Crystal, Space group, Case, Method, Remark, Result, measured
(100) monoclinic HfTi4MoN6 surface, C2/m, thickness t = 13.6 Å, HSE03, -, work function φ 3.44 eV, -
Ni2AuZn, P4/mmm, -, WC, -, density of states N(E) averaged over approximately EF ± 0.4 eV 1.045 states/eV per atom; spin polarization near the Fermi level -30.10 %; maximum site-projected spin moment 0.258 Bohr magnetons, -
BaReF6, R-3m, "(11-20) surface, 11.2 Å film", DFT (PBEsol), -, VBM depth below vacuum 5.37 eV, -
trigonal Pt3S2Se2Te2, P3m1, "neutral selenium-site vacancy (V(Se)) (site 2 of 2), 36 atoms per supercell", r2SCAN+rVV10, -, mean radial shift ⟨Δr⟩ of the defect's first neighbours (negative if inward) -0.024 angstrom; largest displacement of a host atom 0.146 angstrom, -
(0001) rhombohedral BaPb3 surface, R-3m, thickness t = 22.9 Å, optB88-vdW, -, work function φ 3.21 eV, -
triclinic TaNb7C4, P-1, distant dopant pair, optPBE-vdW, -, density of states N(E) averaged over approximately EF ± 0.4 eV 0.462 states/eV per atom, -
monoclinic LaYSc2Cu4O8, C2/m, -, DFT (r2SCAN), -, V/N 14.8 A^3/atom, -
MgCdHgS3, P3m1, "Ga substituting for Hg (site 2 of 2), 1 in 6", hybrid DFT (HSE06), "doubtful: the k-mesh, or the interpolation on it, may be too coarse", theoretical width of the largest electronic gap close to EF 0.754 eV; net spin magnetization integrated over the cell 0.000 Bohr magnetons; maximum site-projected spin moment 0.000 Bohr magnetons, -
rhombohedral Mn4CoTe6, R-3, -, DFT (r2SCAN), -, density of states N(E) averaged over approximately EF ± 0.4 eV 0.374 states/eV per atom; spin polarization near the Fermi level 87.89 %; maximum site-projected spin moment 4.376 Bohr magnetons, -
B8 aluminum arsenide, -, "sodium at the aluminum position (Na(Al)), with 6.25% sodium", OFR2, -, density of states N(E) averaged over approximately EF ± 0.4 eV 0.338 states/eV per atom, -
monoclinic Ta2WMo2Si3, C2/c, -, hybrid DFT (HSE06), -, density of states N(E) averaged over approximately EF ± 0.4 eV 0.366 states/eV per atom, -
orthorhombic LaAu2Ge2, Fmmm, -, PBEsol+D3(BJ)-ATM, -, theoretical band-gap energy 0.00 eV, -
(11-20) hexagonal LiBaBi surface, P63/mmc, thickness t = 7.5 Å, DFT (PBEsol), -, work function φ 3.32 eV, -
(001) tetragonal TaNi surface, P4/nmm, thickness t = 5.8 Å, DFT (PBEsol), -, E_surf 3.70 J/m2, -
NbPtGe, P-6m2, -, DFT (PBEsol), -, theoretical band-gap energy 0.00 eV, "NbPtGe (Pnma): band gap 0 eV (metallic, no gap)"
ε-tricobalt nitride, -, -, DFT (PBEsol), -, length of lattice vector a 4.465 angstrom; unit-cell edge length c 4.273 angstrom, -
(110) monoclinic BaMnAs2O8 surface, C2/m, thickness t = 8.9 Å, hybrid DFT (HSE06), not the ground state, maximum site-projected spin moment 2.365 Bohr magnetons, -
cubic BZO, -, "cesium at the barium position (Cs(Ba)), substitution level 1/8", DFT (LDA), doubtful: it includes the strain energy of another functional's geometry, substitutional energy 4.68 eV, -
monoclinic Hg8SeS3Te4, C2, -, hybrid DFT (HSE06), doubtful: it includes the strain energy of another functional's geometry, mixing energy relative to Hg2SeTe and Hg2STe in the I-42d structure 0.777 meV per atom, -
(10-11) hexagonal SrBi2O6 surface, P63/mcm, thickness t = 8.8 Å, DFT (r2SCAN), doubtful: it includes the strain energy of another functional's geometry, E_surf 1.10 J/m2, -
orthorhombic TiNbSi, Ima2, -, mBEEF, -, V/N 15.6 A^3/atom, -
tetragonal Sc3Zr, P4/mmm, -, PET-OMat-S (machine-learned potential), -, G_Hill 22.55 GPa; VRH-averaged elastic modulus E 59.75 GPa; second-order elastic constant C11 96.15 GPa; second-order elastic constant C12 27.79 GPa; second-order elastic constant C13 47.54 GPa; second-order elastic constant C33 74.06 GPa, -
tetragonal V2WSi2, P4/mbm, "arsenic at the silicon position (As(Si)), substitution level 1/12", rMS-RPBEl, -, density of states N(E) averaged over approximately EF ± 0.4 eV 0.734 states/eV per atom, -
cubic MgPtCu4, F-43m, "neutral copper antisite on the magnesium site (Cu(Mg)), 24-site supercell, all Δμ = 0 relative to the elemental phases", r2SCAN+SOC, -, defect formation enthalpy ΔHf 1.44 eV, -
VIr2Co, P4/mmm, "Ti substituting for V, 1 in 8", DFT (r2SCAN), -, substitutional energy -0.95 eV, -
rhombohedral Gd3YO6, R-3, "aluminum at the yttrium position (Al(Y)) (site 2 of 2), substitution level 1/4", MACE-MPA-0+D3(BJ) (machine-learned potential), -, substitutional energy 2.29 eV, -
monoclinic Zr3Pt2Se10, C2/m, -, r2SCAN+D3(BJ), -, me* 0.53 m_e, -
monoclinic Sn3Ge3Se4Te2, Cm, "iodine at the tellurium position (I(Te)) (next to 4 Ge and 2 Sn), substitution level 1/6", r2SCAN-L, doubtful: it includes the strain energy of another functional's geometry, substitutional energy 0.60 eV, -
orthorhombic Sc2Ga5Al, Pbam, "neutral gallium antisite on the aluminum site (Ga(Al)), 32-site supercell, all Δμ = 0 relative to the elemental phases", r2SCAN+SOC, doubtful: it includes the strain energy of another functional's geometry, defect formation enthalpy ΔHf 0.00 eV, -
TaPd2, -, "(001) film, about 12 Å thick", DFT (r2SCAN), doubtful, density of states N(E) averaged over approximately EF ± 0.2 eV 0.654 states/eV per atom, -
orthorhombic Mn2NbGe, Ama2, -, DFT (r2SCAN), -, theoretical band-gap energy 0.00 eV, -
Nb3Te, Pm-3n, "Se substituting for Te, 1 in 8", DFT (r2SCAN), -, substitutional energy 0.18 eV, -